First-principles data

With PET-OMAD-S (machine-learned potential), we obtain for Au7In6Sb2 in P-3m1, No. 164 (remark: without LO-TO splitting) a top optical phonon of 147 cm-1. Calculations on K2N2F in C2/m, No. 12 with PET-MAD-S 1.6 (machine-learned potential) (remark: without LO-TO splitting) yield a top optical phonon of 1948 cm-1. Calculations on Pt2Cu3 in P4_2/m, No. 84 with PBEsol (remark: without LO-TO splitting) yield a top optical phonon of 234 cm-1. Calculations on Ti6MoCo5 in Immm with MACE-MPA-0 (machine-learned potential) (remark: without LO-TO splitting) yield a top optical phonon of 303 cm-1. With Stillinger-Weber (force field), we obtain for ordered Hg0.2Zn0.8S0.4Te0.6 in R3m, No. 160 (remark: without LO-TO splitting) a top optical phonon of 412 cm-1. With SevenNet-0 (machine-learned potential), we obtain for Sr5O4 in I4/m, No. 87 (remark: without LO-TO splitting) a top optical phonon of 272 cm-1. With PBEsol, we obtain for NbW2AlN4 in P3m1, No. 156 (remark: without LO-TO splitting) a top optical phonon of 753 cm-1. With PBEsol, we obtain for YZrZn2 in P4/mmm, No. 123 (remark: without LO-TO splitting) a top optical phonon of 175 cm-1. Calculations on WRh2Co in Ama2, No. 40 with PET-OMat-S (machine-learned potential) (remark: without LO-TO splitting) yield a top optical phonon of 266 cm-1. Calculations on Ti2NiAl in I4/mmm, No. 139 with MEAM (force field) (remark: without LO-TO splitting) yield a top optical phonon of 417 cm-1. With MACE-MPA-0 (machine-learned potential), we obtain for ordered In0.8Ga0.2As in I-4, No. 82 (remark: without LO-TO splitting) a top optical phonon of 229 cm-1. In the lab, In0.8Ga0.2As (alloy, F-43m) shows a highest zone-centre phonon of 250 cm⁻¹ (far-infrared reflectivity). With PET-OMat-S (machine-learned potential), we obtain for Fe3Co2Pt4 in C2/m, No. 12 (remark: without LO-TO splitting) a top optical phonon of 269 cm-1.